potassium scandium hafnium oxide KScHf2O6 [I-42m, #121]; r²SCAN; calculated smallest direct gap: 3.672 eV
1T-SnSSe, +1% biaxial strain in the (0001) plane, other dimensions held; PBE+D3(BJ); hole mass (harmonic mean over directions): 0.678 m_e; energy relative to the unstrained cell: 2.028 meV/atom; mean in-plane stress, positive in tension: 1.376 GPa
MgZnSiGeO6 [R3, #146], +0.5% uniaxial strain along [0001]; PBE (remark: doubtful); hole mass (harmonic mean over directions): 2.961 m_e
intermetallic CoSn2 [I4/mcm, #140], +3% biaxial strain in the (001) plane, other dimensions held; PBEsol; lowest optical phonon at the zone centre (negative if imaginary): 92.10 cm⁻¹
indium gallium aluminum phosphide InGaAlP3 [Imm2, #44]; GFN1-xTB (tight binding) (remark: without LO-TO splitting); highest zone-center phonon frequency: 379 cm⁻¹
CaBAs [C2/m, #12], -3.6% biaxial strain in the (001) plane; r²SCAN+D4; density of states within about 0.2 eV of the Fermi level: 0.605 states/eV per atom
WO3 [Pm-3m]; PBE; volume: 13.9 Å³ per atom [measured: WO3 (P21/c): volume 13.24 Å³/atom (diffraction)]
Ni11Ge2Te4 [P4mm]; rVV10; volume: 16.0 Å³ per atom